{"formula": "Be", "sg": "P6₃/mmc", "xc": "SCAN", "remark": "without LO-TO splitting", "ω_max(Γ) [cm⁻¹]": 692}
{"formula": "Ag2MoO4", "sg": "Fd-3m", "xc": "PBE", "remark": "without LO-TO splitting", "ω_max(Γ) [cm⁻¹]": 832, "measured": "highest zone-centre phonon 873 cm⁻¹ (powder, micro-Raman)"}
{"formula": "perovskite CuKF₃", "sg": "I4/mcm", "xc": "vdW-DF-cx", "remark": "without LO-TO splitting", "ω_max(Γ) [cm⁻¹]": 433}
{"formula": "AlTa₄C₃ MAX phase", "xc": "optB86b-vdW", "remark": "without LO-TO splitting", "ω_max(Γ) [cm⁻¹]": 715, "measured": "highest zone-centre phonon 685 cm⁻¹ (α, highest Raman-active mode, E1g, Raman spectroscopy)"}
{"formula": "brucite MgO₂H₂", "sg": "P3̄m1", "xc": "revPBE", "remark": "without LO-TO splitting", "ω_max(Γ) [cm⁻¹]": 3793, "measured": "highest zone-centre phonon 3698 cm⁻¹ (brucite, A2u O-H stretch, IR-active)"}
{"formula": "trigonal ZrLi₂F₆", "xc": "r2SCAN0", "remark": "without LO-TO splitting", "ω_max(Γ) [cm⁻¹]": 594}
{"formula": "diamond cubic Sn", "xc": "B3LYP", "remark": "without LO-TO splitting", "ω_max(Γ) [cm⁻¹]": 183, "measured": "Sn (diamond cubic (alpha-Sn), Fd-3m): highest zone-centre phonon 198 cm⁻¹ (film, 300 K, Raman spectroscopy)"}
{"formula": "NiLiPO₄", "sg": "Pnma", "xc": "MS2", "remark": "without LO-TO splitting", "ω_max(Γ) [cm⁻¹]": 1127}
{"formula": "zinc blende BN", "xc": "r2SCAN-L", "remark": "without LO-TO splitting", "ω_max(Γ) [cm⁻¹]": 1018, "measured": "highest zone-centre phonon 1056 cm⁻¹ (zinc blende (cubic), Raman scattering)"}
{"formula": "rock salt SrS", "xc": "r2SCAN", "remark": "without LO-TO splitting", "ω_max(Γ) [cm⁻¹]": 184, "measured": "zone-centre TO phonon 194 cm⁻¹ (NaCl type)"}
{"formula": "BiTeI", "sg": "P3m1", "xc": "PBEsol", "remark": "without LO-TO splitting", "ω_max(Γ) [cm⁻¹]": 150, "measured": "highest zone-centre phonon 150 cm⁻¹ (trigonal layered ambient-pressure phase, single crystal, polarised Raman spectroscopy)"}
{"formula": "calcite-type FeBO3", "sg": "R-3c", "xc": "LDA", "remark": "without LO-TO splitting", "ω_max(Γ) [cm⁻¹]": 1239}
{"formula": "trippkeite (CuAs₂O₄)", "xc": "AM05", "remark": "without LO-TO splitting", "ω_max(Γ) [cm⁻¹]": 749, "measured": "highest zone-centre phonon 810 cm⁻¹ (micro-Raman)"}
{"formula": "YVO4", "sg": "I41/amd", "xc": "r2SCAN+rVV10", "remark": "without LO-TO splitting", "ω_max(Γ) [cm⁻¹]": 920, "measured": "highest zone-centre phonon 892 cm⁻¹ (Raman scattering)"}
{"formula": "AgAuTe4", "sg": "P2/c", "xc": "PBEsol", "remark": "without LO-TO splitting", "ω_max(Γ) [cm⁻¹]": 168, "measured": "highest zone-centre phonon 158 cm⁻¹ (300 K, polarized Raman)"}
{"formula": "NaCl-type SnTe", "xc": "r2SCAN+D4", "remark": "negative for an imaginary frequency, so the structure is unstable in this method; without LO-TO splitting", "ω_max(Γ) [cm⁻¹]": -38, "measured": "zone-centre TO phonon 3.2 meV (rock salt, 4 K)"}